First-principles data

Within r2SCAN with the gap of HSE06, with independent particles, Sr2YTaO6 (space group P2_1/c) is found to have a largest principal refractive index at 633 nm of 1.99. Experiment gives TiSb (P63/mmc) a volume of 22.91 Å³/atom (diffraction). NiAs-type TiSb was studied in r2SCAN+rVV10, where its cell volume per atom equals 21.9 A^3/atom. Within r²SCAN, marcasite-type RuSb2 (space group Pnnm) is found to have a magnetic moment of 0.00 Bohr magnetons per atom. CsCuAu2S2 (space group C2/m) was studied in HSE06, where its formation energy from the elements equals -0.62 eV atom⁻¹. Sc3PS2 (space group Immm) was studied in r²SCAN, where its London magnetic penetration depth of the defect-free crystal (r2SCAN plus any SOC correction) equals 45 nm, its ξ_clean (r²SCAN, incl. spin-orbit coupling correction, if any) equals 3557 nm, its λep⟨(ħω)²⟩ in r²SCAN, including any correction for spin–orbit coupling equals 261 meV² and its logarithmically averaged phonon energy ħω_log equals 24.0 meV. Mn7SiO12 (space group I41/acd) was studied in r²SCAN, where its largest local moment equals 4.09 Bohr magnetons, its net magnetization equals 1.62 T and its FM stabilisation energy against the most favourable competing order equals 10 meV per magnetic atom. Sr3VO6 (space group Cmc2_1) was studied in r²SCAN, where its largest local moment equals 0.46 Bohr magnetons, its net magnetization equals 0.00 T and its FM stabilisation energy against the most favourable competing order equals -7 meV per magnetic atom. Within r2SCAN+rVV10, Ag2Ga2Te3Se (space group C2) is found to have a shear modulus μ of 17 GPa and an elastic modulus of 46 GPa.